DFT results

Crystal & Symmetry & System & Method & Remark & Result & measured \\
\hline
Cs$_2$Rb$_3$Na$_2$Ag$_8$V$_5$O$_{20}$ & C2 & - & r2SCAN+rVV10 & - & density-of-states mass of the electrons 1.50 mₑ; density-of-states mass of the holes 1.87 mₑ; electrons' least distance to the next band, among the states near their edge 0.03 eV; electron mass in the lightest direction 0.90 mₑ; electron mass in the heaviest direction 5.69 mₑ; distance from the electrons' edge to the other spin's 0.00 eV & - \\
CsCdZn$_3$Ga$_3$Al$_2$Te$_3$Se$_9$ (101) & P1 & - & r2SCAN+rVV10 & - & surface energy 0.55 J/m2 & - \\
Mg$_{21}$Ta$_{10}$N$_{30}$ & P1 & H interstitial defect & r2SCAN & may include the filling of a band & binding energy of one added H atom 1.20 eV & - \\
yttrium monoaluminate (YAlO$_3$) & C2/c & - & r2SCAN & - & electronic permittivity 3.88; lowest optical vibration at Γ 60 cm⁻¹; highest vibration at Γ, with the longitudinal shift 772 cm⁻¹ & YAlO3 (orthorhombic distorted perovskite (Pbnm), Pnma): electronic permittivity = 3.677 (single crystal, along a, 300 K, spectroscopic ellipsometry) \\